Calculated properties

Calculations on monoclinic AlInO3 (Cm) (-1.5% uniaxial strain along [001]) with r²SCAN (remark: doubtful) yield a m_h* (harmonic average over directions) of 3.420 mₑ. Calculations on monoclinic SnSi3Ge4 (Cm) (-0.75% biaxial strain in the (100) plane) with GGA-PBEsol yield a density of states N(E) averaged over approximately E_F ± 0.2 eV of 0.070 states/eV per atom, a strain-induced change in total energy of 1.555 meV/atom and a mean biaxial stress (tension positive) of -1.367 GPa. Calculations on monoclinic ZnMgO2 (Cm) with GGA-PBEsol yield a lattice constant a of 16.87 Å, a lattice constant b of 3.268 Å, a lattice parameter c of 5.165 Å, a density ρ of 4.258 g cm⁻³, a mean nearest-neighbour distance of 1.970 Å and an interaxial angle β in the conventional cell of 90.00 deg. Calculations on cubic CdSe (Fm-3m) with GGA-PBE (remark: doubtful: it includes the strain energy of another functional's geometry) yield a ΔE relative to the WZ phase of 147.2 meV/atom. With GGA-PBEsol, we obtain for vacancy-ordered double perovskite SnCs2Cl6 (+1.5% biaxial strain in the (001) plane) a strain-induced change in total energy of 0.672 meV/atom and a mean biaxial stress (tension positive) of 0.245 GPa. Calculations on SrSnNbTiO6 (F-43m) with GGA-PBE yield a density of states N(E) averaged over approximately E_F ± 0.2 eV of 0.269 states/eV per atom. Calculations on trigonal CuCo5 (P-3m1) (-0.8% biaxial strain in the (0001) plane) with MEAM (force field) yield a volume of 11 Å³/atom. Calculations on antiperovskite AlSc3C (Pm-3m) with PET-OMat-S (machine-learned potential) yield a G_VRH of 80.50 GPa, a VRH Young's modulus of 189.5 GPa, an elastic modulus C11 of 208.8 GPa, an elastic modulus C12 of 42.34 GPa, an elastic modulus C44 of 78.74 GPa and an isotropic Poisson ratio (VRH) of 0.177. With GGA-PBEsol, we obtain for monoclinic Cu2Na2TeO6 (C2/m) (+1.5% uniaxial strain along [001]) a volume of 13 Å³/atom. As measured, unstrained Cu2Na2TeO6 (C2/m) has a volume of 12.23 Å³/atom (200 K, diffraction). Calculations on MnFeCo2Ni4 (Pmm2) with PET-OMat-S (machine-learned potential) yield a softest optical mode frequency at q = 0 (negative if unstable) of 152.6 cm-1. With GGA-PBE, we obtain for tetragonal CuO (P42/mmc) a density of states N(E) averaged over approximately E_F ± 0.2 eV of 0.563 states/eV per atom and a mean Fermi velocity ⟨v_F⟩ of 2.926 10⁵ m/s. Calculations on cubic InScLa2O6 (Fm-3m) with r²SCAN yield an electron band mass of 0.78 mₑ. Calculations on trigonal CSi3 (P3m1) with DFT-LDA yield a bulk modulus B of 115 GPa. Calculations on cubic PtCo (Pm-3m) with GGA-PBE yield an E_form of 0.1 eV per atom. In experiments on PtCo (P4/mmm), the formation enthalpy is -25 kJ/mol (thermochemical compilation). Calculations on cubic Au7Fe (Fm-3m) with GGA-PBEsol (remark: not the ground state) yield a density of states N(E) averaged over approximately E_F ± 0.2 eV of 0.999 states/eV per atom, a spin polarization P close to the Fermi level of -67.70 % and a maximum site-projected spin moment of 3.093 Bohr magnetons. With SCAN, we obtain for Cu2SiPAs (P4mm) (remark: doubtful) a density of states N(E) averaged over approximately E_F ± 0.2 eV of 0.296 states/eV per atom. With GGA-PBE, we obtain for rock-salt SnAs (Fm-3m) a mean Fermi velocity ⟨v_F⟩ of 14.26 10⁵ m/s. Calculations on Zr2Si3C5 (R3m) with GGA-PBE yield a m_h* (harmonic average over directions) of 0.192 mₑ. With MACE-MPA-0 (machine-learned potential), we obtain for rhombohedral Mo6W (R-3) (-1% biaxial strain in the (0001) plane) a strain-induced change in total energy of 4.123 meV/atom and a mean biaxial stress (tension positive) of -4.304 GPa. Calculations on cubic SnAgMgLi (F-43m) with optB88-vdW yield an elastic modulus C44 of 39.90 GPa and an isotropic Poisson ratio (VRH) of 0.385. Calculations on cubic Zn2Y (Fd-3m) with r²SCAN yield an isotropic Poisson ratio (VRH) of 0.255, a longitudinal acoustic velocity (polycrystalline average) of 4.571 km s⁻¹, a shear sound speed (polycrystalline) of 2.620 km s⁻¹ and a Debye temperature (elastic) of 325.9 K. With GGA-PBEsol, we obtain for tetragonal Ga2CaSrH2F8 (I4/mmm) (-2% biaxial strain in the (100) plane) a lattice parameter c of 6.482 Å, a density ρ of 3.874 g cm⁻³, a mean nearest-neighbour distance of 1.903 Å, a shortest F–neighbor distance in the first coordination shell of 1.917 Å, a maximum first-shell F–neighbour separation r_max of 1.927 Å and a perpendicular strain ε_⊥ along the (100) normal of 1.209 %. With PET-MAD-S 1.6 (machine-learned potential), we obtain for orthorhombic PtIrW2 (Pmm2) a volume of 15 Å³/atom. Calculations on a two-dimensional crystal of Ga2SeS (-0.5% biaxial strain in its plane) with DFT-LDA yield a calculated VBM–CBM gap of 2.3 eV.